First-principles data

HISS predicts that Li2AgMnCl6 (space group P1) has a calculated largest E_g near the Fermi energy of 2.253 eV and a highest spin moment of any atom of 3.899 Bohr magnetons. HSE06 hybrid DFT predicts that Al6As5Sb (space group P3m1) has a calculated largest E_g near the Fermi energy of 1.214 eV and a calculated electronic gap between occupied and empty levels of 1.214 eV. r²SCAN+D3(BJ) gives two-layer pseudowollastonite (CaSiO₃) a calculated largest E_g near the Fermi energy of 5.441 eV and a calculated electronic gap between occupied and empty levels of 5.441 eV. HSE06 hybrid DFT gives Cs₂InCl₅ (space group I4mm) a calculated largest E_g near the Fermi energy of 4.966 eV and a calculated electronic gap between occupied and empty levels of 4.966 eV. r²SCAN+D4 predicts that chlorine substituting for tellurium (Cl_Te) (site 6 of 8) in Cd₃Zn₅Te₈ (space group Cm) (on 1 of 24 sublattice sites) has a calculated largest E_g near the Fermi energy of 0.990 eV and a calculated electronic gap between occupied and empty levels of 0.000 eV. DFT-LDA gives Pb substituting for Ca in CaF2 (space group Pnma) (1 in 8) a calculated largest E_g near the Fermi energy of 5.721 eV and a calculated electronic gap between occupied and empty levels of 5.721 eV. Experimentally, undoped CaF2 (Fm-3m) has a band gap of 12.0 eV. AM05 predicts that Ag₂O₃ (space group Fdd2) has a calculated largest E_g near the Fermi energy of 0.482 eV and a calculated electronic gap between occupied and empty levels of 0.482 eV. DD-RSH-CAM gives palladium substituting for indium (Pd_In) in ε-In₂S₃ (doped with 6.25% palladium) (remark: doubtful: the step to a band edge, which was taken from another method's bands, may not hold here) a calculated largest E_g near the Fermi energy of 1.078 eV. As measured, undoped In2S3 (β, I41/amd) has a band gap of 2.0 eV (direct). r2SCAN meta-GGA predicts that Cu substituting for Ag in Mg2AgO6I (space group R3) (1 in 4) has a calculated largest E_g near the Fermi energy of 2.120 eV and a calculated electronic gap between occupied and empty levels of 0.134 eV. HSE06 hybrid DFT predicts that hafnium substituting for bismuth (Hf_Bi) in BiBO₃ (space group P2₁/c) (on 1 of 8 sublattice sites) has a calculated largest E_g near the Fermi energy of 2.256 eV, a calculated electronic gap between occupied and empty levels of 1.774 eV, a net spin magnetisation per cell of 1 Bohr magnetons and a highest spin moment of any atom of 0.206 Bohr magnetons. r2SCAN meta-GGA predicts that In substituting for Zn in chalcopyrite ZnSnP2 (space group I-42d) (25% In) has a calculated largest E_g near the Fermi energy of 0.881 eV and a calculated electronic gap between occupied and empty levels of 0.000 eV. As measured, undoped ZnSnP2 (chalcopyrite, I-42d) has a band gap of 1.45 eV. DFT (PBEsol) gives Bi substituting for Zr in ZrTiO4 (space group P2/c) (1 in 4) a calculated largest E_g near the Fermi energy of 2.112 eV and a calculated electronic gap between occupied and empty levels of 0.000 eV. In experiments on undoped ZrTiO4 (alloy, Pbcn), the band gap is 3.65 eV (diffuse reflectance at room temperature).